We ran PBE+U on IrV$_2$Ba$_3$O$_9$ (P6$_3$/mmc) and found that its mean atomic volume is 13.4 Å³ per atom. When Cu$_4$Ni (R$\bar{3}$m) is calculated with MACE-MPA-0 (machine-learned potential), the mean atomic volume is 11.8 Å³ per atom. When TiSn3O6 (P4/mmm) is calculated with SevenNet-l3i5 (machine-learned potential), the mean atomic volume is 13.1 Å³ per atom. When NiO (P4/nmm) is calculated with rev-vdW-DF2, the mean atomic volume is 10.4 Å³ per atom. In the lab, NiO (Fm-3m) shows a volume of 9.11 Å³/atom (diffraction). We ran PET-MAD-S 1.6 (machine-learned potential) on Ta$_3$Ge$_4$Si$_2$ (C222) (-2% strain applied along the [001] axis) and found that its mean atomic volume is 15.2 Å³ per atom. We ran DFT-r2SCAN on Sr2Ca2Bi2O (Imm2) and found that its mean atomic volume is 29.4 Å³ per atom. We ran PET-OMAD-S (machine-learned potential) on Ti$_2$Zr$_2$HfN$_5$ (R3m) (biaxially strained by +2.4% in the (0001) plane) and found that its mean atomic volume is 11.0 Å³ per atom. We ran PW91 on lithiophilite (MnLiPO$_4$) and found that its mean atomic volume is 11.0 Å³ per atom. Experiment gives MnLiPO4 (Pnma) a volume of 10.81 Å³/atom (diffraction). We ran RPBE on rock-salt InN (Fm-3m) and found that its mean atomic volume is 13.3 Å³ per atom. In experiments on InN (P63mc), the volume is 15.39 Å³/atom (diffraction). We ran PET-OMAD-S (machine-learned potential) on hcp Ru (P6$_3$/mmc) (external pressure of 6 GPa) and found that its mean atomic volume is 13.1 Å³ per atom. Measurements on Ru (P63/mmc) at ambient pressure find a volume of 13.57 Å³/atom (diffraction). We ran GFN1-xTB (tight binding) on GeSi7C8 (P3m1) (-0.75% uniaxial strain along [0001]) and found that its mean atomic volume is 11.4 Å³ per atom. When NbZrN$_2$ (P$\bar{6}$m2) is calculated with DFT-r2SCAN, the mean atomic volume is 11.3 Å³ per atom. When 2H delafossite CuYO$_2$ is calculated with DFT-PBE, the mean atomic volume is 15.6 Å³ per atom. When Al3GaSb2As2 (Cmm2) is calculated with PET-OMAD-S (machine-learned potential), the mean atomic volume is 25.8 Å³ per atom. When Ti$_2$GeSi$_3$ (C222) is calculated with MACE-MPA-0 (machine-learned potential), the mean atomic volume is 14.5 Å³ per atom. We ran MACE-MPA-0 (machine-learned potential) on Sn$_4$SiGe$_5$ (R3m) and found that its mean atomic volume is 27.6 Å³ per atom. When CoInBaO$_4$ (P2$_1$2$_1$2$_1$) is calculated with PBE+U, the mean atomic volume is 17.6 Å³ per atom. When CsKMoF6 (F-43m) is calculated with CHGNet 0.3.0 (machine-learned potential), the mean atomic volume is 20.1 Å³ per atom. We ran WC on SnGe$_6$Si (R3m) (biaxially strained by +1% in the (11$\bar{2}$0) plane) and found that its mean atomic volume is 24.9 Å³ per atom. We ran rVV10 on Mo$_3$WTe$_8$ (P$\bar{6}$m2) and found that its mean atomic volume is 26.7 Å³ per atom. We ran BLYP on In$_2$PtLi (Fm$\bar{3}$m) and found that its mean atomic volume is 19.5 Å³ per atom. We ran DFT-PBE on CoFe$_2$Mn (R$\bar{3}$m) (+1% strain applied along the [11$\bar{2}$0] axis) (remark: doubtful) and found that its mean atomic volume is 11.0 Å³ per atom. When B1 CaS is calculated with DFT-PBE, the mean atomic volume is 23.4 Å³ per atom. Measurements on it find a volume of 23.03 Å³/atom (diffraction). We ran SevenNet-0 (machine-learned potential) on Ni$_2$CaAs$_2$ (I4/mmm) and found that its mean atomic volume is 16.7 Å³ per atom. When ZrSnCa$_2$O$_6$ (Fm$\bar{3}$m) is calculated with LAK, the mean atomic volume is 13.7 Å³ per atom. When NiMnNa$_2$O$_4$ (I$\bar{4}$m2) (biaxially strained by -0.8% in the (100) plane) is calculated with PET-OMat-S (machine-learned potential), the mean atomic volume is 10.5 Å³ per atom. We ran PET-OMAD-S (machine-learned potential) on VTa$_3$ (P2/m) (biaxially strained by +1.6% in the (001) plane) and found that its mean atomic volume is 16.8 Å³ per atom. We ran SevenNet-0 (machine-learned potential) on Al$_2$YLaO$_6$ (P$\bar{3}$m1) and found that its mean atomic volume is 12.9 Å³ per atom. When TiNbPbSrO$_6$ (I$\bar{4}$) is calculated with SevenNet-l3i5 (machine-learned potential), the mean atomic volume is 13.1 Å³ per atom. We ran PET-MAD-S 1.6 (machine-learned potential) on ZrHf$_4$N$_5$ (R$\bar{3}$m) (external pressure of 5 GPa) and found that its mean atomic volume is 11.5 Å³ per atom. When PbHgF$_6$ (P4/mmm) is calculated with PBE+D3(BJ), the mean atomic volume is 21.4 Å³ per atom. When L12 Cu$_3$Pd (biaxially strained by +2% in the (001) plane) is calculated with MEAM (force field), the mean atomic volume is 12.2 Å³ per atom. Experimentally, unstrained Cu3Pd (Pm-3m) has a volume of 12.56 Å³/atom (diffraction).